* Mg4Ag4Zn3 [I4/mmm, no. 139]: r2SCAN ħω_p (intraband, unscreened) 7.27 eV, smallest principal value of unscreened ħω_p 6.56 eV, lowest plasmon energy 9.63 eV, localised surface plasmon Q factor (−ε1/ε2) for 633 nm light 0.83, solar absorptance αs (opaque) 20 %, VLT (10 nm film) 20 %
* La2Rh4BiAs3 [P-4m2]: r2SCAN mean net atomic charge of La from Bader analysis 1.58 e, mean net atomic charge of Rh from Bader analysis -0.57 e, mean net atomic charge of Bi from Bader analysis 0.29 e, mean net atomic charge of As from Bader analysis -0.39 e
* V2Fe3Al3 [Immm, no. 71]: r2SCAN mean net atomic charge of V from Bader analysis 0.44 e, mean net atomic charge of Fe from Bader analysis -1.51 e, mean net atomic charge of Al from Bader analysis 1.22 e
* Ba2Ga4AlGe3 [P-4m2, no. 115]: r2SCAN imaginary dielectric function ε2 (interband only) at 0.5 eV 47, imaginary dielectric function ε2 (interband only) at 0.75 eV 39, imaginary dielectric function ε2 (interband only) at 1 eV 31, imaginary dielectric function ε2 (interband only) at 1.25 eV 23, imaginary dielectric function ε2 (interband only) at 1.5 eV 22, imaginary dielectric function ε2 (interband only) at 2 eV 24
* SrSi2 [P-3m1]: r2SCAN E_f -0.42 eV atom⁻¹; vs measured: SrSi2 (I41/amd): formation enthalpy -120.9 kJ/mol, or -0.4177 eV/atom (298 K, Knudsen effusion mass spectrometry and weight loss)
* RbK2UBr6 [R3, no. 146]: r2SCAN+U V/N 41.5 A^3/atom
* LaPd10Cu2 [Fmmm]: r2SCAN V/N 15.9 A^3/atom
* YMg2AgAu4 [R-3m, no. 166]: r2SCAN first-neighbor distance r(Mg–Au) 2.75 Å, first-neighbor distance r(Ag–Au) 2.79 Å, first-neighbor distance r(Y–Au) 3.02 Å
* Tl2AuInBr6 [P1]: r2SCAN+rVV10 first-neighbor distance r(Au–Br) 2.43 Å, first-neighbor distance r(In–Br) 2.59 Å, first-neighbor distance r(Tl–Au) 3.13 Å
* PtP4F12 [I-43m]: r2SCAN+rVV10 E_f -2.49 eV atom⁻¹
* Ta2IrGa3 [P6_3/mmc, no. 194]: r2SCAN real relative permittivity (n² − k²) at 633 nm 4.2, optical dielectric constant (imaginary part, 633 nm) 18
* Ti2AsTe6 [C2/m, no. 12]: r2SCAN+rVV10 first-neighbor distance r(Ti–Te) 2.76 Å, first-neighbor distance r(As–Te) 2.84 Å
* K2Pt(CN)4Cl2 [P2_1/c, no. 14]: r2SCAN V/N 20.2 A^3/atom; vs measured: volume 20.15 Å³/atom (diffraction)
* La2Sc2CBi2 [I4/mmm, no. 139]: r2SCAN+rVV10 Bi NQCC (absolute value) 84.0 MHz, position of the highest-frequency peak in the bismuth NQR spectrum 14.0 MHz
* Fr2HgF4 [I4/mmm]: r2SCAN first-neighbor distance r(Hg–F) 2.23 Å, first-neighbor distance r(Fr–F) 3.05 Å
* Ba6Ag5Ga [Immm, no. 71]: r2SCAN ħω_p (intraband, unscreened) 2.91 eV, smallest principal value of unscreened ħω_p 2.59 eV, lowest plasmon energy 6.67 eV, solar absorptance αs (opaque) 47 %, VLT (10 nm film) 44 %, width of the hyperbolic region 0.00 eV